Computed values

[r2SCAN] Ba3CaSn2O6 in P-3m1, (01-12) surface: surface energy per unit area = 0.8 J/m2
[r2SCAN] orthorhombic Hf₄BeSr₂₃O₃₂ in Cmmm: calculated density = 5.24 g/cm3, energy above the convex hull of competing phases = 91 meV atom⁻¹, cohesive energy E_c = 5.80 eV atom⁻¹
[r2SCAN+rVV10] orthorhombic Sr₂PbO₄ (strontium orthoplumbate) in Pbam: shear modulus G = 51 GPa, tensile modulus = 131 GPa
[r2SCAN] AgCu2SbTe4 in I-42m: shear modulus G = 18 GPa, tensile modulus = 48 GPa
[r2SCAN] orthorhombic Ni₅Si₂ in Cccm, P interstitial defect (remark: with one Si atom pushed out of its site, with the framework broken): binding energy E_b of one inserted P atom = -0.24 eV
[r2SCANh] rhombohedral NbTi₁₅S₃₂ in R3̄m: volume = 20 Å^3/atom
[HSE06] rhombohedral Sb₂Se₂S in R3̄m: calculated E_g (direct) = 0.31 eV [experiment: Sb2Se2S (alloy, Pnma): band gap = 1.25 eV (nanostructure, optical absorption)]
[r2SCAN+U] monoclinic ZrMnCa₂O₆ in P2₁/c: compression modulus = 180 GPa
[r2SCAN+rVV10] CsHgBrCl2 in P4/mmm: calculated density = 5.18 g/cm3, energy above the convex hull of competing phases = 16 meV atom⁻¹, cohesive energy E_c = 2.51 eV atom⁻¹, DOS(E_F) = 0.07 per eV per atom
[r2SCAN+U] HfMo2O8 in P-31c: volume = 16 Å^3/atom
[HSE06] NaNdW2O8 in I-4: calculated density = 6.77 g/cm3, energy above the convex hull of competing phases = -18 meV atom⁻¹
[the study of a defect (r2SCAN, against HSE06's band edges)] tetragonal ZnMgSi₂As₄ in I4̄, Ga-on-Si substitution: E_form (mid-gap Fermi level, growth conditions favoring the defect) = 0.18 eV
[r2SCAN+rVV10] triclinic Bi₄Hg₃Sb₂ in P1̄: compression modulus = 26 GPa
[r2SCAN+U] monoclinic TiNiLa₂O₆ in P2₁/c: total magnetic moment per atom = 0.0 μB per atom
[HSE06] AgMg2GaSe4 in I-42m: volume = 26 Å^3/atom
[HSE06] La8Sc7AlO24 in P-1: total magnetic moment per atom = 0.0 μB per atom